{"compound": "InGaPAs", "space_group": "Pm, no. 6", "system": "+1.5% biaxial strain in the (100) plane", "method": "PET-OMat-S (machine-learned potential)", "strain energy [meV atom⁻¹]": 4.444, "mean in-plane stress σ_∥ (positive = tensile) [GPa]": 1.854}
{"compound": "Cu5ZnP2BiAs", "space_group": "Amm2", "method": "PBEsol", "calculated bandgap [eV]": 0.00}
{"compound": "delafossite AgAlO2", "space_group": "R-3m", "method": "r2SCAN", "remark": "doubtful", "hole effective mass m_h* harmonically averaged over directions [m0]": 1.285}
{"compound": "WSiC2", "space_group": "P3m1, no. 156", "system": "P3m1 order with 38% unlike pairs", "method": "PBEsol", "theoretical density [g/cm^3]": 8.501, "avg. NN distance r_NN [Å]": 1.932, "length of lattice vector a [Å]": 3.091, "unit-cell edge length c [Å]": 22.28}
{"compound": "orthorhombic La2TiO5", "method": "r2SCAN0", "calculated bandgap [eV]": 6.24}
{"compound": "BaAgAs", "space_group": "P63/mmc, no. 194", "system": "-1.5% biaxial strain in the (10-10) plane", "method": "HSEsol", "calculated min. direct gap [eV]": 0.590}
{"compound": "InSc2AlN4", "space_group": "P2/m, no. 10", "method": "PET-OMAD-S (machine-learned potential)", "lowest ω_opt(Γ) (< 0 if imaginary) [1/cm]": 152.9}
{"compound": "FeCoPt2", "space_group": "Pmmm, no. 47", "method": "EAM (force field)", "arithmetic mean of the Voigt and Reuss shear moduli [GPa]": 61.55, "VRH Young's modulus [GPa]": 169.2, "Hill-averaged Poisson ratio": 0.374, "polycrystalline longitudinal sound velocity [km s⁻¹]": 4.333, "aggregate shear-wave velocity V_S [km s⁻¹]": 1.942, "Debye temperature (elastic) [K]": 278.5}
{"compound": "TiNbCo6", "space_group": "P4/mmm, no. 123", "system": "+1.5% biaxial strain in the (001) plane", "method": "r2SCAN", "length of lattice vector a [Å]": 3.628, "unit-cell edge length c [Å]": 7.024, "theoretical density [g/cm^3]": 8.880, "avg. NN distance r_NN [Å]": 2.516, "shortest Nb–neighbor distance in the first coordination shell [Å]": 2.543, "longest Nb–neighbour distance in the first coordination sphere [Å]": 2.565}
{"compound": "PbGe4", "space_group": "I-4m2, no. 119", "system": "+2.4% biaxial strain in the (001) plane", "method": "PBEsol", "length of lattice vector a [Å]": 4.280, "unit-cell edge length c [Å]": 29.30, "theoretical density [g/cm^3]": 6.159, "avg. NN distance r_NN [Å]": 2.560, "shortest Pb–neighbor distance in the first coordination shell [Å]": 2.700, "longest Pb–neighbour distance in the first coordination sphere [Å]": 2.702}
{"compound": "HfTiZr2O8", "space_group": "I-42m, no. 121", "system": "+2.25% biaxial strain in the (001) plane", "method": "PET-OMat-S (machine-learned potential)", "volume [Å³/atom]": 11.6}
{"compound": "MgCdS2", "space_group": "P3m1", "system": "on the lattice of MgCdSe2", "method": "PBE", "avg. NN distance r_NN [Å]": 2.618, "average of the 4 shortest interatomic distances from the S site [Å]": 2.641}
{"compound": "Ta2O5", "space_group": "I4/mmm, no. 139", "method": "vdW-DF2", "ΔE_f [eV per atom]": -3.06, "observed": "Ta2O5 (phase not stated): formation enthalpy -489 kcal/mol (298 K)"}
{"compound": "HoEuNi8B2", "space_group": "P6/mmm, no. 191", "method": "PBE+U", "length of lattice vector a [Å]": 5.024, "unit-cell edge length c [Å]": 6.898}
{"compound": "ZrMo2O8", "system": "2D form, +1% biaxial strain in its plane", "method": "LDA", "strain energy [meV atom⁻¹]": 1.439, "avg. in-plane σ_2D (tension > 0) [N/m]": 0.839}
{"compound": "body-centered cubic Mo", "system": "at 20 GPa", "method": "PBEsol", "N(E) within ~0.2 eV of E_F [states/eV per atom]": 0.597, "⟨v_F⟩ [10⁵ m/s]": 8.541, "isotropically averaged Drude plasma energy [eV]": 9.553, "orientation-averaged ρλ product [10⁻¹⁶ Ω m²]": 5.340, "observed": "Mo (Im-3m): product of resistivity and mean free path 7.7 10⁻¹⁶ Ω m² (film, 295 K, by Fuchs' model, Fuchs-Sondheimer fit of resistivity against thickness); Mo (Im-3m) at ambient pressure: plasma energy 7.2 eV (295 K, Drude fit)"}